First-principles data

At the SCAN level, ScAl2InO6 [#8] shows a computed band gap E_g of 2.94 eV.
According to PBE0@PBE, GeSi3 [R3m] has a computed band gap E_g of 1.65 eV.
According to HSE06, CrTaO4 [#109] has a computed band gap E_g of 3.75 eV. Measurements on CrTaO4 (alloy, P42/mnm) find a band gap of 2.82 eV (UV-vis diffuse reflectance).
At the PBE level, a Ta2B(001) slab [#60] (film 8.4 angstroms in thickness) shows a computed band gap E_g of 0.00 eV. Experiment gives bulk Ta2B (C16 (Al2Cu type), I4/mcm) a band gap of 0 eV (a metal, no gap).
According to PBE, a ScCuTe2(11-20) slab [#156] (film 8.5 angstroms in thickness) has a computed band gap E_g of 0.99 eV.
According to PBE, SnO2 [P42/nmc] has a computed band gap E_g of 0.79 eV. When SnO2 (P42/mnm) is measured, the band gap is 3.5 eV (n-type electrode).
At the r²SCAN level, HfTiNb2Ge8 [C222] shows a computed band gap E_g of 0.00 eV.
At the HSE06 level, a ZnTe(11-20) slab [#181] (film 7.8 angstroms in thickness) shows a computed band gap E_g of 1.34 eV. As measured, bulk ZnTe (cubic, F-43m) has a band gap of 2.2 eV (298 K).
According to HSEsol, a (0001) film of Sb (thickness ~15 Å, Bi replacing the outermost Sb atoms) (remark: doubtful: the step to a band edge, which was taken from another method's bands, may not hold here) has a computed band gap E_g of 0.00 eV.
According to PBEsol, a Hg2P3Cl(001) slab [#15] (film 3.7 angstroms in thickness) has a computed band gap E_g of 1.90 eV.
At the r2SCAN+SOC level, a ThCr2Si2-type LaPd2As2(100) slab (film 6.4 angstroms in thickness) shows a computed band gap E_g of 0.00 eV. Measurements on bulk LaPd2As2 (ThCr2Si2 type, collapsed tetragonal, I4/mmm) find a band gap of 0 eV (a metal, no gap).
According to WC, a wurtzite GaP(11-20) slab [#186] (film 3.8 angstroms in thickness) has a computed band gap E_g of 1.94 eV. As measured, GaP (P63mc) has a band gap of 2.19 eV (nanostructure, film, 10 K, photoluminescence excitation).
According to PBE, Cs2SnI4Cl2 [#139] has a computed band gap E_g of 0.63 eV.
At the r²SCAN level, Cd9ZnHg2S12 [#8] shows a computed band gap E_g of 1.27 eV.
According to HSE06@PBE, ordered W0.5Mo0.5S0.5Se1.5 [#31] has a computed band gap E_g of 1.22 eV.
According to HSE06@PBE, a monoclinic ZrO2(001) slab [#14] (film 7.8 angstroms in thickness) has a computed band gap E_g of 5.79 eV. In the lab, bulk ZrO2 (P21/c) shows a band gap of 5.5 eV.
According to HSE06, 4H-SiC has a computed band gap E_g of 3.23 eV. When SiC (P63mc) is measured, the band gap is 3.26 eV (4H, 300 K).
At the PBE level, a cryolite-type Na3ScCl6(010) slab (film 10.8 angstroms in thickness) shows a computed band gap E_g of 3.38 eV.
According to PBEsol, an AlB2(11-20) slab [#191] (film 9.0 angstroms in thickness) has a computed band gap E_g of 0.00 eV.
According to HSE06@PBE, ordered Mg0.5Cd0.5F2 [#123] has a computed band gap E_g of 6.03 eV.
At the HSE06 level, the (11-20) surface of BaSrCuO2Br [R3m] (4.1 Å film) shows a computed band gap E_g of 2.88 eV.
According to PBEsol, MgSiO3 [C2/m] has a computed band gap E_g of 4.54 eV. Experiment gives MgSiO3 (enstatite, Pbca) a band gap of 8.8 eV (300 K, normal-incidence specular reflectance).
According to PBE0@PBE, BaSnZr2O6 [#25] has a computed band gap E_g of 4.92 eV.
According to r²SCAN, K3B2Nb3O12 [#189] has a computed band gap E_g of 2.54 eV.
At the HSE06@PBE level, a CaBe2As2(11-20) slab [#164] (film 5.8 angstroms in thickness) shows a computed band gap E_g of 1.44 eV.
At the LDA (VWN) level, alpha-GeSe [Pnma] shows a computed band gap E_g of 0.54 eV. Experiment gives it a band gap of 1.1 eV (orthorhombic, indirect).
At the PBE level, the (100) surface of GeHfO4 [Cmmm] (9.8 Å film) shows a computed band gap E_g of 0.65 eV.
At the PBE+rVV10L level, a GeSi2(010) slab [#44] (H-terminated 5.9 Å slab) shows a computed band gap E_g of 1.48 eV.
At the PBEsol level, the (101) surface of γ-TiAl [P4/mmm] (6.9 Å film) shows a computed band gap E_g of 0.00 eV. When bulk TiAl (phase not stated) is measured, the band gap is 0 eV (metallic, no gap).
At the r2SCAN0 level, ZrHfTiGeO8 [#6] shows a computed band gap E_g of 6.25 eV.
At the HSE06@PBE level, GaAl2PAs2 [P3m1] shows a computed band gap E_g of 1.97 eV.
According to HSE06, BiScSe2Te [#160] has a computed band gap E_g of 1.06 eV.